Computed values

Sn2O3 (R-3), temperature: 300 by Boltzmann equation in the hybrid HSE06+D3 → direction-averaged lattice thermal conductivity κ_lat at room temperature from the HSE06 phonon BTE 18.94 W m-1 K-1, mode-averaged relative phonon linewidth ⟨Γ/ω⟩ (HSE06 + BTE, 300 K) 1.10 %, fractional contribution of the wave-like channel to κph at room temperature (BTE, HSE06 force constants) 1.00 %
Rb2Ag2SnTe4 (Fmm2) by r2SCAN+rVV10 → calculated band gap Eg 0.64 eV
Cs2(O2)Br (C2/m), (10-1) slab by r2SCAN+rVV10 → E_surf 0.19 J/m²
NaCaBO3 (Pc) by an optimally tuned hybrid → calculated band gap Eg 7.76 eV
LuYO2(O2) (P3m1), (11-20) slab by r²SCAN (remark: perhaps lowered by a distortion) → E_surf 1.16 J/m²
NdSb2 (Cmce), (100) surface by r2SCAN+rVV10 → E_surf 0.86 J/m²
DyHfB4 (P6/mmm), (11-24) slab by r²SCAN → workfunction 3.44 eV
NbSn2 (Fddd) by PBEsol with the coupling to phonons → Sommerfeld coefficient 6.32 mJ/(mol K²)
CaAgAs (P-62m) by r²SCAN → mass density 5.78 g cm⁻³, E_hull (compound itself excluded from the hull) -44 meV/atom, cohesive energy (E_coh) 3.51 eV atom⁻¹, density of states at the Fermi level 0.00 per eV per atom
Ti8C5 (R-3m) by r²SCAN → ħω_p (r²SCAN) 1.92 eV, electrical resistivity of a square nanowire 8 nm wide at room temperature (r2SCAN) 78.7 μΩ cm, electrical resistivity due to phonon scattering at 77 K, calculated with Ziman's formula and the r2SCAN functional 2.32 μΩ cm, τ_Drude (300 K, r2SCAN) 30.5 fs, r2SCAN relative temperature coefficient of the electron-phonon resistivity, d(ln ρ)/dT, at room temperature 0.477 % per K, resistivity anisotropy ρ_max/ρ_min (r2SCAN) 1.23
Sc4NiGe8 (Pmm2) by r²SCAN → enthalpy of formation -0.58 eV atom⁻¹
breithauptite (NiSb) (P63/mmc) by r²SCAN → average screening-induced shift of the nickel 2p3/2 level -0.11 eV
LaBiO2I2 (Pmma) by r2SCAN+D4 → K0 30 GPa
Cu2Al (P63/mmc), (10-12) slab by r²SCAN → workfunction 4.70 eV
Pd5SnSe2 (I4/mmm), (001) slab by r2SCAN+rVV10 → E_surf 0.29 J/m²
cubic Mg2Sn by r²SCAN → cell volume per atom 25.7 A^3/atom; vs measured: volume 25.80 Å³/atom (diffraction)
Ba3Si2As4 (C2/c) by Boltzmann equation in r2SCAN → coherence fraction κC/(κP + κC) at room temperature from r2SCAN BTE calculations 13.00 %, κL,max/κL,min at room temperature (r2SCAN, BTE) 1.46, lattice thermal conductivity along the least conductive direction at room temperature (BTE, r2SCAN) 0.97 W m-1 K-1, mean phonon Γ/ω at room temperature (r2SCAN BTE) 2.10 %, avg. lattice thermal conductivity (LTC) at room temperature with the r2SCAN meta-GGA 1.1 W m-1 K-1
Li2CdTiO4 (Pmn21) by HSE06 → cell volume per atom 12.1 A^3/atom
La2MgMnO6 (P21/c) by r²SCAN → shear elastic modulus 90 GPa, elastic modulus (E) 227 GPa
HfMn2Ga5 (I4/mmm) by r²SCAN → shear elastic modulus 68 GPa, elastic modulus (E) 167 GPa
ZnCN2 (I-42d) by DD-RSH-CAM with spin-orbit coupling → calculated band gap Eg 6.28 eV; vs measured: band gap 4.32 eV (indirect gap)
Hg3SeF4 (Cc) by phonons at Γ and the response to a field (r2SCAN+rVV10) → static dielectric constant εs (AMSET input) 10.9, effective polar optical phonon energy ħω_po 27 meV
Ca4OF6 (P42/nmc) by DD-RSH-CAM → calculated excess of the smallest direct bandgap over the fundamental bandgap at the DD-RSH-CAM level 0.00 eV
InZr2Te4 (C2/m) by r2SCAN, for the best-conducting or the mean polarisation → ħω_p of the lowest plasmon (most conductive polarisation or polarisation average) 0.73 eV